First-principles data

Compound  Space group  Case  measured  Theory  Remark  Result
trigonal TiWCu  P3m1, trigonal  neutral antisite W on the Ti sublattice, 27-atom cell  -  r²SCAN  -  density of electronic states g(E) within roughly 0.4 eV on either side of the Fermi level 0.903 states/eV per atom
3R-CaSi<sub>2</sub>  R-3m, rhombohedral  under -1.2% of biaxial strain in the (0001) plane  -  WC  -  density of electronic states g(E) within roughly 0.4 eV on either side of the Fermi level 0.222 states/eV per atom
trigonal CoPdNiSi<sub>6</sub>  P3m1, trigonal  Ru-on-Ni substitution, 1 in 4  -  PBEsol  doubtful  density of electronic states g(E) within roughly 0.4 eV on either side of the Fermi level 0.235 states/eV per atom
vacancy-ordered double perovskite Cs<sub>2</sub>MoCl<sub>6</sub>  Fm-3m, cubic  -  -  r²SCAN  doubtful  density of electronic states g(E) within roughly 0.4 eV on either side of the Fermi level 0.416 states/eV per atom; DOS spin polarization near E<sub>F</sub> 100 %
tetragonal Co<sub>2</sub>FeAl  P4/mmm, tetragonal  -  CoFe0.5Al0.5 (Pm-3m): ordered moment = 2.68 μB (film, 10 nm, for Fe, 300 K, XMCD sum rules)  LDA  -  density of electronic states g(E) within roughly 0.4 eV on either side of the Fermi level 0.568 states/eV per atom; DOS spin polarization near E<sub>F</sub> -19.94 %; largest local spin magnetic moment μ<sub>spin</sub> 2.763 μB
B2 LaMg  Pm-3m  -  -  PBE  -  density of electronic states g(E) within roughly 0.4 eV on either side of the Fermi level 1.053 states/eV per atom; Voigt–Reuss–Hill shear modulus 21.08 GPa; isotropic Young's modulus in the Voigt–Reuss–Hill (VRH) scheme 52.43 GPa; C<sub>11</sub> 46.43 GPa; C<sub>12</sub> 27.91 GPa; C<sub>44</sub> 36.21 GPa
orthorhombic TaTi<sub>3</sub>Si<sub>4</sub>  Pmmm, orthorhombic  -  -  revTPSS  -  density of electronic states g(E) within roughly 0.4 eV on either side of the Fermi level 0.571 states/eV per atom
orthorhombic VCo<sub>2</sub>NiSi<sub>2</sub>  Pmn2<sub>1</sub>, orthorhombic  -  -  rVV10  -  density of electronic states g(E) within roughly 0.4 eV on either side of the Fermi level 0.989 states/eV per atom
orthorhombic Pd<sub>3</sub>Ag<sub>2</sub>CuSn<sub>2</sub>  Pmm2, orthorhombic  As-on-Sn substitution (site 1 of 2), 25% As  -  optB88-vdW  -  density of electronic states g(E) within roughly 0.4 eV on either side of the Fermi level 0.409 states/eV per atom
Pd  Fm-3m  Ni substituting for Pd, 1 in 27  -  optB88-vdW  doubtful  density of electronic states g(E) within roughly 0.4 eV on either side of the Fermi level 1.598 states/eV per atom
Fe  I4/mmm  under +3% of biaxial strain in the (001) plane  unstrained Fe (γ (fcc)): ordered moment = 0.7 μB (for Fe, precipitates in fcc copper, 1.5-4.6 K, neutron diffraction)  AM05  -  density of electronic states g(E) within roughly 0.4 eV on either side of the Fermi level 0.969 states/eV per atom; DOS spin polarization near E<sub>F</sub> 14.47 %; largest local spin magnetic moment μ<sub>spin</sub> 2.362 μB
tetragonal FePt<sub>2</sub>Ni  P4/mmm, tetragonal  Mn-on-Fe substitution, 25% Mn  -  PBE  doubtful  density of electronic states g(E) within roughly 0.4 eV on either side of the Fermi level 0.863 states/eV per atom; cell spin magnetic moment 19.38 μB; largest local spin magnetic moment μ<sub>spin</sub> 3.710 μB
Pd4Ni2Sn2Ge  Pm  -  -  r²SCAN  -  density of electronic states g(E) within roughly 0.4 eV on either side of the Fermi level 0.345 states/eV per atom
beta-brass (CuZn)  Pm-3m, cubic  -  -  WC  -  density of electronic states g(E) within roughly 0.4 eV on either side of the Fermi level 0.252 states/eV per atom
Ta3Nb3C2B4  P-3m1  -  -  r²SCAN  -  density of electronic states g(E) within roughly 0.4 eV on either side of the Fermi level 0.309 states/eV per atom
hexagonal Ti<sub>3</sub>C<sub>2</sub>Ge  P6<sub>3</sub>/mmc, hexagonal  B-on-C substitution, 25% B  -  PBE  doubtful: the average over energy may be far from the value at the Fermi level itself, and can even change the other way  density of electronic states g(E) within roughly 0.4 eV on either side of the Fermi level 0.378 states/eV per atom
NbWS<sub>2</sub>Se<sub>2</sub>  -  As-on-Se substitution (next to 2 Nb and 1 W) in a sheet, under +1.6% of biaxial strain in its plane, 25% As  -  PBEsol  -  density of electronic states g(E) within roughly 0.4 eV on either side of the Fermi level 0.535 states/eV per atom
corundum-type Ti2O3  R-3c  Sn substituting for Ti, 6.25% Sn  -  PBEsol  -  density of electronic states g(E) within roughly 0.4 eV on either side of the Fermi level 0.490 states/eV per atom
orthorhombic Mg<sub>2</sub>HgZnO<sub>4</sub>  Pmmm, orthorhombic  under +1% of biaxial strain in the (100) plane  -  r²SCAN  -  density of electronic states g(E) within roughly 0.4 eV on either side of the Fermi level 0.073 states/eV per atom
WTiTe<sub>3</sub>Se  -  free-standing 2D crystal  -  PBEsol  -  density of electronic states g(E) within roughly 0.4 eV on either side of the Fermi level 0.637 states/eV per atom; ΔE<sub>mix</sub> vs. isostructural 2D WTiTe<sub>4</sub> and 2D WTiSe<sub>4</sub> -15.16 meV per atom
theta-TaN  P-6m2, hexagonal  Hf-on-Ta substitution, 1 in 18  -  PBE  doubtful  density of electronic states g(E) within roughly 0.4 eV on either side of the Fermi level 0.138 states/eV per atom
C14 HfAl<sub>2</sub>  -  Sc-on-Hf substitution, 1 in 12  -  PBEsol  -  density of electronic states g(E) within roughly 0.4 eV on either side of the Fermi level 0.374 states/eV per atom
tetragonal Li<sub>2</sub>Fe<sub>2</sub>PAs  P4mm, tetragonal  -  -  PBE  -  density of electronic states g(E) within roughly 0.4 eV on either side of the Fermi level 0.548 states/eV per atom
TaWMoN3  P3m1  neutral C interstitial, 24-atom cell  -  PBEsol  -  density of electronic states g(E) within roughly 0.4 eV on either side of the Fermi level 0.355 states/eV per atom
cubic Ru  Fm-3m, cubic  substitutional Rh atom, 1 in 27  -  PBE  -  density of electronic states g(E) within roughly 0.4 eV on either side of the Fermi level 1.012 states/eV per atom
tetragonal YB<sub>2</sub>C<sub>2</sub>  P4/mbm, tetragonal  Sc-on-Y substitution, 1 in 8  -  LDA+SOC  -  density of electronic states g(E) within roughly 0.4 eV on either side of the Fermi level 0.167 states/eV per atom
orthorhombic MnFe<sub>2</sub>Pt<sub>3</sub>Ni<sub>6</sub>  Pmm2, orthorhombic  Li-on-Ni substitution (site 1 of 6), 8.33% Li  -  vdW-DF-cx  -  density of electronic states g(E) within roughly 0.4 eV on either side of the Fermi level 0.837 states/eV per atom; DOS spin polarization near E<sub>F</sub> -26.00 %; cell spin magnetic moment 27.5 μB; largest local spin magnetic moment μ<sub>spin</sub> 3.454 μB
famatinite-type Cu<sub>3</sub>AsSe<sub>4</sub>  -  Sb-on-As substitution, 1 in 4  -  PBEsol  -  density of electronic states g(E) within roughly 0.4 eV on either side of the Fermi level 0.387 states/eV per atom
B2 MgY  Pm-3m, cubic  -  -  r²SCAN  -  density of electronic states g(E) within roughly 0.4 eV on either side of the Fermi level 0.962 states/eV per atom
tetragonal HfTiN<sub>2</sub>  P4/mmm, tetragonal  Nb-on-Hf substitution, 1 in 8  -  SCAN  -  density of electronic states g(E) within roughly 0.4 eV on either side of the Fermi level 0.382 states/eV per atom
orthorhombic ZrSi<sub>2</sub>  Cmcm, orthorhombic  Ge-on-Si substitution (next to 4 Si and 4 Zr), 25% Ge  -  r2SCAN+rVV10  -  density of electronic states g(E) within roughly 0.4 eV on either side of the Fermi level 0.238 states/eV per atom
hexagonal NbMoS<sub>4</sub>  P-6m2, hexagonal  Sc-on-Nb substitution, 1 in 4  -  PW91  -  density of electronic states g(E) within roughly 0.4 eV on either side of the Fermi level 0.274 states/eV per atom